| compound | symmetry | system | experiment | method | remark | theoretical band gap [eV] |
|---|---|---|---|---|---|---|
| TiO₂ (titanium dioxide) | #88 | on the lattice of NbO2 | unstrained TiO2 (anatase, I41/amd): band gap = 3.2 eV (bulk) | HSE06 | - | 3.80 |
| Ca₂LaPt₂PdGa₃ | #38 | at 3 GPa | - | HSE06 | - | 0.00 |
| Zn₂CuGaSe₄ | #42 | - | - | WC | - | 0.45 |
| Sc₄Pt₃In | #166 | - | - | HSE06 | - | 0.00 |
| Ti₂NbVO₈ | #47 | - | - | HSE06 | - | 0.00 |
| CoNi5Al2 | I4/mmm | - | - | HSE06 | - | 0.00 |
| Ti₃Ir | #71 | - | Ti3Ir (Pm-3n): band gap = 0 eV (a metal, no gap) | HSE06 | - | 0.00 |
| orpiment (arsenic(III) sulfide) | - | - | band gap = 2.5 eV (monoclinic) | GW (G₀W₀@HSE06) | - | 3.00 |
| UCu₄Al₈ | #139 | - | - | r2SCAN | doubtful: the cell isn't fully relaxed | 0.00 |
| ordered SnSe₀.₅Te₀.₅ | - | 2D sheet | - | HSE06 | - | 0.68 |
| NiCo₂Sn₂ | #51 | on the lattice of NiCo2Ge2 | - | PBEsol | - | 0.00 |
| Sr₂AsCl | #166 | - | - | HSE06 | - | 2.05 |
| CsLiTeSe | #156 | - | - | HSE06 | - | 1.03 |
| In2GaBAs4 | I-42m | - | - | PBEsol0 | - | 1.40 |
| Sr₂Pd₄As₃Pb | #115 | - | - | HSE06 | - | 0.00 |
| Ag3CuSe2 | R32 | -0.5% biaxial strain in the (11-20) plane | - | HSE06 | - | 0.47 |